Computed values

SnCuYSe<sub>2</sub>S (Cc) by r2SCAN meta-GGA => static dielectric constant 21
post-perovskite MgGeO<sub>3</sub>, +1.5% strain applied along the [010] axis by DFT (PBEsol) => static dielectric constant 22; vs experiment: unstrained MgGeO3 (Pbca): static permittivity 6.8 (polycrystal, microwave dielectric measurement)
InCd<sub>2</sub>NaSe<sub>2</sub>S<sub>2</sub> (Fmm2) by r²SCAN+D4 => static dielectric constant 8
Pb<sub>3</sub>BaSe<sub>4</sub> (Cmmm), at the lattice parameters of BaPb<sub>3</sub>S<sub>4</sub> by r2SCAN meta-GGA (remark: doubtful) => static dielectric constant 71
Cs<sub>2</sub>SCl<sub>4</sub>Br<sub>2</sub> (I4/mmm) by DFT (PBEsol) => static dielectric constant 8
ScRbF<sub>2</sub>Br<sub>2</sub> (P4/mmm) by DFT (PBEsol) => static dielectric constant 8
GaInO<sub>3</sub> II, [0001]–[11-20] shear strain: +2.25% by r²SCAN+D4 => static dielectric constant 12
RbIO<sub>3</sub> (R3m), at the lattice parameters of CsIO<sub>3</sub> by r2SCAN meta-GGA => static dielectric constant 10